DFT results

DFT-HSE06 predicts that GdPSe₂S₂ (P1̄, triclinic) has a calculated band gap Eg of 2.17 eV.
DFT-HSE06 predicts that Rb₂NiAuBr₆ (rubidium nickel gold bromide) (I4/mmm, tetragonal) has a calculated band gap Eg of 0.98 eV.
GW (G₀W₀@HSE06) gives V₂O₃ (vanadium oxide) (C2/c, monoclinic) a calculated band gap Eg of 2.25 eV. In experiments on it, the band gap is 0.6 eV (at an unstated temperature).
DFT-r2SCAN gives In₂Cu₂PdNiTi₂ (P4̄m2, tetragonal) a calculated band gap Eg of 0.00 eV.
DFT-HSE06 gives Ni₃P₄O₁₄ (P2₁/c, monoclinic) a calculated band gap Eg of 0.92 eV.
r²SCAN+rVV10 gives C₁₆H₉CrMnO₇ (P1̄, triclinic) a calculated band gap Eg of 2.68 eV.
DFT-HSE06 gives In₂Cr₂TiS₆ (indium chromium titanium sulfide) (C2/m, monoclinic) a calculated band gap Eg of 0.80 eV.
DFT-HSE06 predicts that Sr₂CoIrO₆ (strontium cobalt iridium oxide) (P1̄, triclinic) has a calculated band gap Eg of 1.29 eV.
DFT-HSE06 gives K₃Ca₂RuO₆ (potassium calcium ruthenium oxide) (C2/m, monoclinic) a calculated band gap Eg of 3.10 eV.
DFT-HSE06 predicts that Ni₂FePaO₆ (nickel iron protactinium oxide) (R3, rhombohedral) has a calculated band gap Eg of 3.40 eV.
GW (G₀W₀@r²SCAN) gives MoO₃ (molybdenum oxide) (Pc, monoclinic) a calculated band gap Eg of 3.83 eV. In the lab, MoO3 (orthorhombic alpha-MoO3, Pnma) shows a band gap of 3.2 eV.
GW (G₀W₀@r²SCAN) predicts that ordered Hf₀.₅Ti₀.₅O₂ (Cmmm, orthorhombic) has a calculated band gap Eg of 3.96 eV. Experimentally, Hf0.5Ti0.5O2 (orthorhombic, Pbcn) has an optical gap of 3.42 eV (film, annealed, indirect allowed transition, XPS Hf:Ti 0.38:0.62, optical absorption).
DFT-HSE06 predicts that MnSnF4 (P-1) has a calculated band gap Eg of 4.29 eV.
DFT-HSE06 gives Na₂LaBr₄ (sodium lanthanum bromide) (Imma, orthorhombic) a calculated band gap Eg of 0.00 eV.
r²SCAN+rVV10 gives AmI₄ (americium iodide) (P1̄, triclinic) a calculated band gap Eg of 0.00 eV.
DFT-r2SCAN gives CaPt₂AlGe (calcium platinum aluminum germanide) (P4/nmm, tetragonal) a calculated band gap Eg of 0.00 eV.
DFT-r2SCAN gives RhPd7 (Fm-3m) a calculated band gap Eg of 0.00 eV.
r²SCAN+rVV10 predicts that YLaTeSe (R3m, rhombohedral) has a calculated band gap Eg of 0.00 eV.
DFT-HSE06 gives YGaTe₃ (yttrium gallium telluride) (Ama2, orthorhombic) a calculated band gap Eg of 1.04 eV.
DFT-HSE06 gives LaAu3Sb2 (P-1) a calculated band gap Eg of 0.00 eV.
DFT-HSE06 gives SrTa2O3(PO4)2 (R-3m) a calculated band gap Eg of 4.22 eV.
DFT-HSE06 gives Li₂Sn(OH)₆·2H₂O (P2₁/c, monoclinic) a calculated band gap Eg of 6.33 eV.
r²SCAN+rVV10 gives C₂₁H₁₄BrFO₂S (P1̄, triclinic) a calculated band gap Eg of 2.66 eV.
DFT-HSE06 predicts that Tl₃CaCd₂F₉ (thallium calcium cadmium fluoride) (P3̄m1, trigonal) has a calculated band gap Eg of 5.46 eV.
r²SCAN+rVV10 gives C₇H₉Cl₄Hg₂NO (P1̄, triclinic) a calculated band gap Eg of 3.28 eV.
DFT-r2SCAN predicts that SrPtZn2Sn (Imm2) has a calculated band gap Eg of 0.00 eV.
DFT-r2SCAN gives Ti2Co3Sn (P-3m1) a calculated band gap Eg of 0.00 eV.
DFT-r2SCAN predicts that intermetallic La₃Co₄Sn₄ (I4̄3m, cubic) has a calculated band gap Eg of 0.00 eV.
DFT-r2SCAN gives intermetallic Ti₅Co₄In (P4/mmm, tetragonal) a calculated band gap Eg of 0.00 eV.
DFT-HSE06 predicts that Cs2TlCu2Cl7 (I4/mmm) has a calculated band gap Eg of 0.42 eV.
DFT-r2SCAN predicts that Hf6CuGa2 (P-62m) has a calculated band gap Eg of 0.00 eV.
DFT-HSE06 predicts that La₃AcCu₂O₈ (lanthanum actinium copper oxide) (P4mm, tetragonal) has a calculated band gap Eg of 2.06 eV.